Calculated properties

SevenNet-l3i5 (machine-learned potential) gives K$_2$PdBr$_4$ (dipotassium tetrabromopalladate) in P4/mmm (+1% uniaxial strain along [001]) a strain energy of 0.187 meV atom⁻¹ and a longitudinal stress in uniaxial tension (+) or compression (−) of 0.164 GPa.
PBEsol predicts that AlCNb in R3m has a Debye temperature from elastic constants of 683.7 K.
CHGNet 0.3.0+D3(BJ) (machine-learned potential) predicts that hexagonal gallium mononitride (-2.25% biaxial strain in the (0001) plane) has a strain energy of 11.49 meV atom⁻¹ and an avg. in-plane stress (+ = tension) of -7.604 GPa.
PBEsol predicts that AlSb (aluminium antimonide) in F$\bar{4}$3m (-3% biaxial strain in the (110) plane) has a bulk modulus of 63 GPa. Experimentally, unstrained AlSb (F-43m) has a bulk modulus of 58.17 GPa.
PBE predicts that NiAs-type rhodium monotelluride has an atomic volume of 21 Å^3/atom. In the lab, RhTe (P63/mmc) shows a volume of 19.51 Å³/atom (diffraction).
SCAN gives AgAl in P$\bar{3}$m1 an average Fermi velocity of 8.465 10⁵ m/s.
LDA predicts that GeSi$_3$ in P3m1 has an atomic volume of 20 Å^3/atom.
HSE03 predicts that rutile tin(IV) oxide (-0.5% biaxial strain in the (001) plane) has a calculated E$_g$ (direct) of 2.543 eV. Measurements on unstrained SnO2 (rutile, P42/mnm) find a band gap of 3.62 eV (298 K).
r²SCAN predicts that CMoV in P3m1 has a basal-plane ρ$_e$-ph at 300 K of 14.09 uOhm cm, a c-axis electron-phonon resistivity at 300 K of 10.41 uOhm cm, an electron-phonon coupling strength λ of 0.342 and an electron mean free path at 300 K of 7.834 nm.
r²SCAN predicts that Heusler TiRu2Al in Fm-3m (on the lattice of WRu2Al) has an electron-phonon coupling strength λ of 0.538 and an electron mean free path at 300 K of 3.822 nm.
PBEsol gives alpha-calcium metal (+3% shear strain between [001] and [110]) (remark: doubtful) an electron-phonon coupling strength λ of 0.146.
PBEsol gives hcp Hf in P63/mmc a lattice constant a of 3.160 Å, a lattice parameter c of 5.001 Å, a ρ of 13.71 g/cm^3, a mean distance to the closest neighbouring atom of 3.095 Å and a minimum distance from Hf to any other atom of 3.095 Å. Experimentally, it has a = 3.194, c = 5.051 Å (hcp, 298 K, average for 100% Hf samples) and a density of 13.3 g/cm³ (hcp (A3 type), 293 K, X-ray density).
PBEsol gives beta-carborundum (at 5 GPa) a bulk modulus of 240 GPa. Experimentally, SiC (β, F-43m) at ambient pressure has a bulk modulus of 220 GPa.
PBE predicts that 2H-zinc monoselenide has an atomic volume of 24 Å^3/atom. Experimentally, it has a volume of 22.39 Å³/atom (diffraction).
LDA gives CsF$_4$Rb$_3$ in Pm$\bar{3}$m a formation energy per atom of -2.9 eV per atom.
SevenNet-l3i5 (machine-learned potential) predicts that F$_2$InNa in R$\bar{3}$m has a formation energy per atom of -2.2 eV per atom.